Computed values

* Pt8CrO4(SO4)7 [P-4]: HSE06 hybrid DFT calculated bandgap 1.7 eV
* Bi2MgSnO8 [Imm2, No. 44]: HSE06 hybrid DFT calculated bandgap 0.9 eV
* Cd4MnFe4Al6S20 [I-42m, No. 121]: HSE06 hybrid DFT calculated bandgap 1.7 eV
* wurtz-kesterite Ag2ZnSiS4: HSE06 with spin-orbit coupling calculated bandgap 3.0 eV; vs measured: optical gap 3.28 eV
* CaMnTiN3 [Pnma, No. 62]: r2SCAN+rVV10 calculated bandgap 0.0 eV
* MgCr2Te4 [Fd-3m]: HSE06+D3 calculated bandgap 0.6 eV
* Al7Si8 [P2/m, No. 10], no spin: r2SCAN meta-GGA calculated bandgap 0.0 eV
* ilmenite-type NiMnO3: r2SCAN meta-GGA calculated bandgap 1.7 eV; vs measured: NiMnO3 (rhombohedral, R-3): band gap 2.2 eV (nanostructure, UV-visible absorption)
* Rb4KBaMg8Ga8(NO)F48·2H2O [P1, No. 1]: HSE06 hybrid DFT calculated bandgap 3.0 eV
* GeTc2O6 [P-31m, No. 162]: HSE06 hybrid DFT calculated bandgap 3.0 eV
* CsCl-type barium telluride: HSE06 hybrid DFT calculated bandgap 1.5 eV
* YRu(BO3)2 [R-3]: HSE06 hybrid DFT calculated bandgap 2.5 eV
* Sn(PO4)Cl [C2/c]: r2SCAN meta-GGA calculated bandgap 3.5 eV
* CoAsO4 [I41md, No. 109]: r2SCANh calculated bandgap 2.7 eV
* SrZnS2 [Pnma, No. 62]: r2SCAN meta-GGA calculated bandgap 2.9 eV
* Mn13O16(PO4)2 [I-4c2, No. 120]: r2SCAN+U calculated bandgap 0.5 eV
* antifluorite dipotassium oxide: DD-RSH-CAM calculated bandgap 5.1 eV
* MgNi5As4 [P-1, No. 2]: r2SCAN+rVV10 calculated bandgap 0.0 eV
* Y4Co3RuO14 [R-3m, No. 166]: r2SCAN+U calculated bandgap 0.8 eV
* Cu6FeSbO8 [C2/m, No. 12]: r2SCAN+U calculated bandgap 0.6 eV
* TaWMn4AlSn [R3m, No. 160]: r2SCAN+rVV10 calculated bandgap 0.0 eV
* Li8Ti9C79 [Cmmm]: r2SCAN meta-GGA calculated bandgap 0.0 eV
* AgMg2(PO4)2 [P-1]: HSE06 hybrid DFT calculated bandgap 2.3 eV
* Ba2ThZr4N8 [R-3m, No. 166]: HSE06 hybrid DFT calculated bandgap 0.8 eV